First-principles data

HISS run on CsAcTeSe (R3m) finished: computed energy gap = 2.97 eV
r2SCAN+rVV10 run on CoCu5 (P4/mmm) finished: volume per atom = 11.2 Å³/atom
HSE06 run on Al3PSb2 (No. 119), at p = 3 GPa finished: computed minimum direct band gap = 1.502 eV
HSE06 run on NbTiN2 (No. 25) (remark: doubtful: it includes the strain energy of another functional's geometry) finished: heat of formation = -1.34 eV per atom
PBEsol run on Sn2NiRuNb2 (No. 122) finished: isotropic shear modulus μ (Hill approximation) = 71.86 GPa, VRH Young's modulus = 188.4 GPa, c11 = 269.9 GPa, c12 = 116.0 GPa, c13 = 113.9 GPa
HSE06 run on GaKSe2 (No. 140), using the KGaPo2 cell parameters finished: computed energy gap = 2.20 eV
PBEsol run on ordered Be2Zr0.5Ti0.5 (No. 71), (001)-plane biaxial strain: +1% finished: volume per atom = 12.4 Å³/atom
r2SCAN run on BaRh2As (R-3m) finished: D(E) averaged from about 0.2 eV below to about 0.2 eV above E_F = 0.385 states/eV per atom, ⟨v_F⟩ = 4.518 10⁵ m/s, direction-averaged Drude plasma frequency = 3.674 eV, unscreened plasma energy in the basal plane = 4.276 eV, unscreened plasma frequency along c = 1.982 eV, orientationally averaged ρλ figure of merit = 21.25 10⁻¹⁶ Ω m²
PET-OMAD-S (machine-learned potential) run on Cu8Ag (No. 139), (001)-plane biaxial strain: +0.8% finished: lowest zone-centre optic mode frequency (negative when imaginary) = 62.20 cm-1
r2SCAN run on CoNb2 (No. 140), (110)-plane biaxial strain: +3% finished: computed energy gap = 0.00 eV
GAM run on AlNaCs2F6 (No. 225) finished: volume per atom = 16.9 Å³/atom; vs experimental value: AlNaCs2F6 (R-3m): volume 16.42 Å³/atom (diffraction)
PBEsol run on B7N4P3 (No. 119), at p = 4.5 GPa finished: lowest zone-centre optic mode frequency (negative when imaginary) = 187.8 cm-1, mean phonon thermal conductivity κ_ph at a temperature of 300 K = 132.3 W/m·K, 300 K lattice thermal conductivity (LTC) transverse to the c axis = 161.0 W/m·K, orientation-averaged phonon thermal conductivity at 300 K for isotopically pure material = 144.0 W/m·K
HSE06 run on Mg3V2O8 (Cmce), -0.5% biaxial strain in the (001) plane finished: volume per atom = 10.9 Å³/atom
SOGGA run on SnLiAs (No. 166), (10-10)-plane biaxial strain: -3% (remark: without LO-TO splitting) finished: highest optical phonon frequency at Γ = 366 cm-1
HSE06 run on Ga5AlPN5 (P3m1) finished: computed energy gap = 0.00 eV
PBEsol run on GaZnHf4N2 (No. 187) finished: bulk modulus B_0 = 163 GPa